Calculated properties

We ran vdW-DF-cx on monoclinic Sr2LaAl2Ge4 [No. 12] and found that its density of states within about 0.4 eV of the Fermi level is 0.393 states/eV per atom.
When tetragonal AlGaTeSe4 [No. 82] is calculated with PBEsol+D3(BJ), the electron effective mass is 0.20 m_e.
When a (110) film of SrSc4Zn5 (about 7 Å thick (on the ordered crystal's own axes), with Na for the outermost Sr) is calculated with DFT-HSE06, the density of states within about 0.2 eV of the Fermi level is 0.670 states/eV per atom.
When a neutral Te-on-Se antisite (TeSe) in tetragonal K2Li2SeTe [No. 99] (48-atom cell) is calculated with DFT-HSE06, the mean outward shift of the defect site's first shell of neighbours is 0.124 Å and the largest shift of a host atom is 0.129 Å.
We ran DFT-PBEsol on Mg2Cd3Se2Te3 [Cm] and found that its electron effective mass is 0.11 m_e.
We ran MS-B86bl on a (1 1 0) slab of orthorhombic Zr4N [No. 64] (5.6 Å film) (remark: doubtful: it includes the strain energy of another functional's geometry) and found that its surface energy is 2.10 J/m2.
When a (1 1 0) slab of tetragonal ordered CoGa0.75Al0.25 [No. 123] (10.0 Å film) is calculated with DFT-HSE06, the theoretical band gap is 0.00 eV.
We ran WC on a neutral Ru vacancy (VRu) (next to 4 Al, 2 Nb and 2 Ti) in monoclinic Ti2NbRu6Al3 [No. 12] (24-atom cell) and found that its density of states within about 0.4 eV of the Fermi level is 0.665 states/eV per atom.
When triclinic AlGa3Ge4O14 [No. 1] is calculated with DFT-HSE06 (remark: doubtful: it includes the strain energy of another functional's geometry), the energy of mixing from Al2Ge2O7 and Ga2Ge2O7 in the C2/c structure is 1.212 meV/atom.
We ran DFT-HSE06 on a (1 0 0) slab of orthorhombic ordered CdS0.2Te0.8 [No. 44] (4.5 Å film) and found that its ionization potential is 6.01 eV.
We ran r2SCAN+SOC on an Al substitutional on Ge (AlGe) (8-fold site) in trigonal PdNi5PtGe4 [No. 156] (1 in 12) and found that its density of states within about 0.4 eV of the Fermi level is 0.530 states/eV per atom.
When cubic MgInBi [No. 216] is calculated with SG4, the theoretical band gap is 0.00 eV.
We ran DFT-HSE06 on rhombohedral SrRuO3 [No. 167] and found that its density of states within about 0.4 eV of the Fermi level is 0.194 states/eV per atom, its spin polarisation near the Fermi level is -99.73 % and its largest spin moment on one atom is 1.276 μB. In the lab, SrRuO3 (perovskite, Pnma) shows an ordered moment of 1.4 μB (for Ru, neutron diffraction).
When CuNbO3 [P21/c] is calculated with DFT-PBEsol, the volume is 10.9 Å³/atom. Experiment gives CuNbO3 (C2/m) a volume of 13.54 Å³/atom (diffraction).
When a neutral vanadium vacancy (Vac_V) in hexagonal V3Ag2SbS6 [No. 189] (36-atom cell, from the pure elements) is calculated with MS0 (remark: doubtful: it includes the strain energy of another functional's geometry), the formation energy is 4.68 eV.
We ran DFT (LDA) on a (10-11) slab of rhombohedral Ba2N [No. 166] (13.4 Å film) (remark: doubtful: it includes the strain energy of another functional's geometry) and found that its surface energy is 0.34 J/m2.
When orthorhombic Ti3AlC [No. 63] is calculated with DFT (LDA), the density of states within about 0.4 eV of the Fermi level is 0.718 states/eV per atom.
We ran DFT-HSE06 on a (1 1 0) slab of tetragonal Ti2NbPd [No. 123] (9.0 Å film) and found that its theoretical band gap is 0.00 eV.
We ran PET-OMat-S (machine-learned potential) on a Lu substitutional on Sc (LuSc) (site 3 of 4) in monoclinic Sc5Ga3 [No. 12] (1 in 20) and found that its substitution energy is 0.06 eV.
When tetragonal Cs2NaLiTe2 [No. 115] is calculated with DFT-PBEsol, the elastic constant C44 is 5.95 GPa, the Poisson's ratio (Hill average) is 0.294, the longitudinal speed of sound in a polycrystal is 2.595 km/s, the transverse speed of sound in a polycrystal is 1.403 km/s and the elastic Debye temperature is 140.2 K.
We ran BLYP+D3(BJ) on monoclinic Ga2AlInP3As [No. 8] and found that its volume is 22.5 Å³/atom.
We ran HSE12s on the (100) surface of TiTa2NbC4 [I-4m2] (6.6 Å film) (remark: doubtful: it includes the strain energy of another functional's geometry) and found that its surface energy is 1.72 J/m2.
We ran DSH on neutral interstitial S (S_i) in monoclinic ordered Hf0.5Zr0.5S2 [No. 15] (36-atom cell) and found that its theoretical widest gap near the Fermi level is 2.043 eV and its theoretical gap between filled and empty levels is 2.043 eV.
We ran PET-OMat-S (machine-learned potential) on Ti2IrGe2 [C2/m] and found that its shear modulus (Hill average) is 43.37 GPa, its Young's modulus (Hill average) is 118.3 GPa, its Poisson's ratio (Hill average) is 0.364, its longitudinal speed of sound in a polycrystal is 4.797 km/s, its transverse speed of sound in a polycrystal is 2.218 km/s and its elastic Debye temperature is 293.3 K.
We ran AM05 on rhombohedral Zr2Ir3In2 [No. 166] and found that its density of states within about 0.4 eV of the Fermi level is 0.351 states/eV per atom.
When a (1 0 0) slab of orthorhombic K2CuNbS4 [No. 70] (5.5 Å film) is calculated with DFT-HSE06, the theoretical band gap is 1.34 eV.
We ran DFT-r2SCAN on SrCa5Ga4P8 [C2] and found that its theoretical band gap is 1.32 eV.
We ran DFT-r2SCAN on a Ge substitutional on Al (Ge_Al) in cubic V3Al [No. 223] (12.5% Ge) and found that its density of states within about 0.4 eV of the Fermi level is 1.395 states/eV per atom.
When a (0 1 0) slab of orthorhombic IrIn2BiO8 [No. 65] (10.4 Å film) is calculated with DFT-PBEsol (remark: not the ground state), the density of states within about 0.2 eV of the Fermi level is 0.231 states/eV per atom, the spin polarisation near the Fermi level is 34.05 % and the largest spin moment on one atom is 0.744 μB.
When orthorhombic YPt5AlGa [No. 42] is calculated with DFT-PBEsol, the volume is 15.6 Å³/atom.
We ran PET-OMat-S (machine-learned potential) on trigonal Hf2Ni3CuAl2 [No. 156] and found that its shear modulus (Hill average) is 64.56 GPa, its Young's modulus (Hill average) is 168.7 GPa, its elastic constant C11 is 237.4 GPa, its elastic constant C12 is 107.2 GPa, its elastic constant C13 is 94.09 GPa and its elastic constant C33 is 242.1 GPa.
When a (1 0 0) slab of tetragonal Pb4CdS5 [No. 87] (9.2 Å film) is calculated with DFT-PBEsol, the surface energy is 0.39 J/m2.